First-principles data

| compound | symmetry | system | theory | remark | result | measured |
|---|---|---|---|---|---|---|
| V6MoMn | P4/mmm, #123 | - | r²SCAN | - | maximum local magnetic moment 2.04 Bohr magnetons; magnetisation μ_0M 0.00 T; magnitude of the spin polarisation P at the Fermi energy 0.00 %; min(E_non-FM) − E_FM -10 meV per magnetic atom | - |
| ordered GaSe0.5S0.5 | P-3m1, #164 | - | r2SCAN+rVV10 | - | calculated band-gap energy 1.70 eV | - |
| Mn12Ge5 | I4/m, #87 | (121)-oriented surface | r²SCAN | - | surface energy per unit area 1.19 J/m^2 | - |
| Ac3SnSe2 | P-3m1, #164 | - | r2SCAN+rVV10 | - | mean atomic volume 34.4 Å³/atom | - |
| LaYPd4 | Cmcm, #63 | - | r²SCAN | - | mean atomic volume 20.3 Å³/atom | - |
| RbSb2Se4 | P-1, #2 | (10-1)-oriented surface | r2SCAN+rVV10 | - | surface energy per unit area 0.24 J/m^2 | - |
| La5IrSe4 | I4/mmm, #139 | - | optB86b-vdW | - | E_f -1.76 eV atom⁻¹ | - |
| MnAs2Se4 | C2/m, #12 | - | r2SCAN+rVV10 | without scattering by spins | κ_ph,a (300 K, r2SCAN BTE) 1.36 W/m-K; κ_lat,b (300 K, BTE, r2SCAN) 2.83 W/m-K; c-axis lattice thermal conductivity at 300 K from the Boltzmann transport equation with r2SCAN 0.71 W/m-K; average lattice thermal conductivity κ_L at 300 K without isotope scattering (Boltzmann transport equation, r2SCAN) 1.59 W/m-K; κ_L along the highest-κ direction at 300 K (r2SCAN, BTE) 2.83 W/m-K | - |
| Cs3Tl7Bi4 | Immm, #71 | - | Meep, on r2SCAN+rVV10 | - | WGP extinction ratio at 248 nm 14.9 dB; wire-grid polarizer transmittance at 248 nm 40 % | - |
| AgZn2InTe4 | I-4 | - | G0W0 with spin-orbit coupling | - | calculated band-gap energy 1.22 eV | - |
| wolframite-type InNbO4 | - | - | Boltzmann equation in r2SCAN | - | off-diagonal fraction κ_OD/κ_L at 300 K (BTE, r2SCAN) 3.95 %; r2SCAN Boltzmann-transport lattice thermal conductivity anisotropy (highest/lowest direction) at 300 K 1.81; minimum over directions of the lattice thermal conductivity κ_l at 300 K from r2SCAN Boltzmann transport 6.83 W/m-K; r2SCAN BTE mode-averaged phonon linewidth normalized by frequency at 300 K 1.73 %; orientationally averaged κ_lat at 300 K from r2SCAN 9.77 W/m-K | - |
| Ge2Te3 | P-1, #2 | - | HSE | - | calculated smallest direct gap 1.30 eV | - |
| chalcopyrite CuGaS2 | I-42d | - | DD-RSH-CAM with spin-orbit coupling | - | calculated band-gap energy 2.76 eV | band gap 2.49 eV (chalcopyrite, direct) |
| Ti2VW | Fm-3m, #225 | - | r²SCAN | - | crystallographic density D_x 8.62 g/cm3; energy above the convex hull of competing phases 71 meV/atom; crystal binding energy relative to isolated atoms 5.47 eV atom⁻¹; density of states at the Fermi level 1.16 per eV per atom | - |
| Li2NiTiO4 | P2/m, #10 | - | r2SCAN+U | - | crystallographic density D_x 4.27 g/cm3; energy above the convex hull of competing phases 38 meV/atom | - |
| Cu2HgSiSeS3 | Cm | (110) surface | r²SCAN | - | surface energy per unit area 0.42 J/m^2 | - |
| MnP-type ZrTe | Pnma, #62 | - | r2SCAN+rVV10 | - | E_f -1.04 eV atom⁻¹ | - |
| Fe3Ni | Cmmm, #65 | (110)-oriented surface | r²SCAN | - | surface energy per unit area 2.54 J/m^2 | - |
| Sr2GaTaO6 | I4/m, #87 | - | r2SCANh | - | magnetization M 0.00 μ_B/atom | - |
| La5S7 | C2/m, #12 | - | r²SCAN | - | magnetization M 0.00 μ_B/atom | - |
| Mn2CoB2 | Cmmm, #65 | - | r2SCAN, with independent particles | - | Im(ñ) of the film at 365 nm 2.81; n_film(365 nm) 2.62 | - |
| Pd2Te | Cmc2_1, #36 | (150)-oriented surface | r²SCAN | perhaps lowered by a distortion | surface energy per unit area 0.48 J/m^2 | - |
| SrAg2 | Imma, #74 | - | r²SCAN | - | ρ_ph(300 K) along the best-conducting direction (r2SCAN, SOC-corrected where applicable) 8.11 micro-ohm cm | - |
| MgZn3O4 | Cm | - | HSE | - | calculated band-gap energy 3.10 eV | Mg0.25Zn0.75O (alloy, wurtzite, P63mc): band gap 3.8 eV (film, 300 K, optical absorption) |
| CaBi2Se4 | R-3m | - | r2SCAN+rVV10 | - | magnetization M 0.00 μ_B/atom | - |
| orthorhombic In2Mo3O12 | - | - | HSE | - | E_f -1.89 eV atom⁻¹ | - |
| cubic pyrochlore Ca2Ta2O7 | - | - | r²SCAN | - | κ_ph,a (300 K, r2SCAN BTE) 3.29 W/m-K; κ_lat,b (300 K, BTE, r2SCAN) 3.29 W/m-K; c-axis lattice thermal conductivity at 300 K from the Boltzmann transport equation with r2SCAN 3.29 W/m-K; mean free path above which phonons carry half of the heat at 300 K (Boltzmann transport, r²SCAN) 12.4 nm; average lattice thermal conductivity κ_L at 300 K without isotope scattering (Boltzmann transport equation, r2SCAN) 3.29 W/m-K; four-phonon contribution to the total scattering rate of heat-carrying phonons at 300 K (BTE, r2SCAN) 20.0 % | - |
| ZrRh6Zn | P4/mmm, #123 | - | r²SCAN | - | magnetization M 0.00 μ_B/atom | - |
| AgAuF4 | I4/mcm | - | PBE0 | without LO-TO splitting | highest-frequency Γ mode without LO–TO splitting 580 cm⁻¹ | - |
| CaAgGa | Pnma, #62 | - | r²SCAN | - | magnetization M 0.00 μ_B/atom | - |
| Li2RuO3 | C2/m, #12 | - | r²SCAN | - | absorption length at 30.4 nm (TDDFT) 15.5 nm; absorption length at 58.4 nm (TDDFT) 5.7 nm; TDDFT reflectance at 30.4 nm 1.27 %; TDDFT reflectance at 58.4 nm 16.9 % | - |
| TaNb2B4 | Immm, #71 | - | r²SCAN | - | incompressibility 291 GPa | - |